formula  space group  case  theory  remark  result  experiment
monoclinic F₄GeNi  C2/c, #15  -  PET-OMat-S (machine-learned potential)  without LO-TO splitting  ω_max(Γ) 427 1/cm  -
cubic ordered Cd₀.₂₅Hg₀.₇₅S  P4̄3m, #215  -  HSE  -  cell volume per atom 25.8 Å³ per atom  -
monoclinic CGeSi₂  Cm, #8  (001) biaxial strain, ε = +1.5%  PET-OMat-S (machine-learned potential)  -  cell volume per atom 15.7 Å³ per atom  -
Ca3Cd  Cmcm  -  GGA-PBEsol  -  ΔEf -0.18 eV per atom  -
triclinic C₆H₄F₄Br₂As₂  P1̄, #2  -  rVV10  -  mh* (harmonic average over directions) 1.747 m_e; isotropic shear modulus μ (Hill approximation) 4.55 GPa; Young's modulus E in the Hill approximation 11.98 GPa; isotropic Poisson ratio (VRH) 0.317  -
rhombohedral F₆InSb  R3̄, #148  (0001) biaxial strain, ε = -2.25%  HSE  doubtful: it relaxed to a cell whose proportions differ from the given one's by over 8%  cell volume per atom 18.1 Å³ per atom  -
S  Pnnm  +1.6% biaxial strain in the (010) plane  r²SCAN+D3(BJ)  -  cell volume per atom 26.2 Å³ per atom  unstrained S (Pnnm): volume 26.05 Å³/atom (diffraction)
cubic CdIn₄La₄Li₃Mg₄  P4̄3m, #215  -  r²SCAN  -  mean density of states in a window of roughly ±0.4 eV centred on EF 0.420 states/eV per atom; isotropic shear modulus μ (Hill approximation) 24.13 GPa; Young's modulus E in the Hill approximation 61.26 GPa; single-crystal elastic constant C11 69.15 GPa; single-crystal elastic constant C12 31.84 GPa; single-crystal elastic constant C44 28.66 GPa  -
orthorhombic BiTaTi₂Zr₄  Amm2, #38  -  r²SCAN+SOC  -  ΔEf 0.01 eV per atom  -
cubic CoSiTa  F4̄3m, #216  constrained to the WCoSi lattice  DFT-LDA  -  magnetic moment per atom 0.00 Bohr magnetons per atom  -
triclinic C₁₄H₁₄Cl₂N₂OZn  P1̄, #2  -  LDA+U  doubtful  mh* (harmonic average over directions) 1.900 m_e  -
tetragonal AgAu₄  I4/m, #87  -  GGA-PBEsol  -  mean density of states in a window of roughly ±0.2 eV centred on EF 0.272 states/eV per atom  -